orthorhombic Ta3Co4Ge4 (Immm) was studied in hybrid DFT (HSE06), where its calculated Eg equals 0.00 eV.
Within r2SCAN+rVV10, monoclinic C4H9N (P2_1/c) (+2.25% shear deformation between [100] and [010]) (remark: doubtful: the cell may not be fully relaxed) is found to have a conduction-band effective mass of 1.26 m₀.
Within HISS, triclinic CuPtF6 (P-1) is found to have a conduction-band effective mass of 2.45 m₀.
Within hybrid DFT (HSE06), tetragonal TaW5Mo4 (P4/mmm) is found to have a calculated Eg of 0.00 eV.
rhombohedral CdPbCl6 (R-3) was studied in DFT (PBEsol), where its bulk modulus equals 23 GPa.
Within optB88-vdW, W3Si2 (P4/mbm) is found to have a density of states N(E) averaged over approximately EF ± 0.2 eV of 0.602 states/eV per atom.
trigonal PbGeTeO6 (P312) was studied in DFT (r2SCAN), where its lattice parameter a equals 5.103 Å, its c lattice constant equals 5.475 Å, its mass per unit volume equals 6.769 g/cm3 and its average nearest-neighbour interatomic distance equals 1.984 Å. Experimentally, it has a = 5.089, c = 5.449 Å (powder, X-ray diffraction).
Within hybrid DFT (HSE06), Fe2Si (P-3m1) (+0.5% biaxial strain in the (0001) plane) is found to have a density of states N(E) averaged over approximately EF ± 0.2 eV of 0.344 states/eV per atom, a DOS spin polarization near EF of -24.54 % and a maximum site-projected spin moment of 2.977 μ_B.